According to HSEsol, alamosite (PbSiO3) has a calculated minimum direct band gap of 4.20 eV. At the vdW-DF3-opt2 level, Na2Ti3O7 in P21/m shows a calculated minimum direct band gap of 3.13 eV. Experimentally, Na2Ti3O7 (P21/m) has an optical gap of 3.7 eV (pristine, undoped, UV-vis diffuse reflectance). According to HSE, B2 CsI has a calculated minimum direct band gap of 4.80 eV. In experiments on CsI (Pm-3m), the band gap is 6.4 eV. According to r²SCAN+D3, AlO(OH) in Pmn21 has a calculated minimum direct band gap of 6.99 eV. According to HSEsol, alpha-P4S3 has a calculated minimum direct band gap of 3.43 eV. At the optB86b-vdW level, Cs2CuNbSe4 in Fddd, #70 shows a calculated minimum direct band gap of 2.00 eV. According to vdW-DF-cx, InSb2S4Cl in C2/m, #12 has a calculated minimum direct band gap of 1.53 eV. When InSb2S4Cl (C2/m) is measured, the band gap is 1.8 eV (UV-vis diffuse reflectance). At the HSE level, KInS2 in C2/c, #15 shows a calculated minimum direct band gap of 3.22 eV.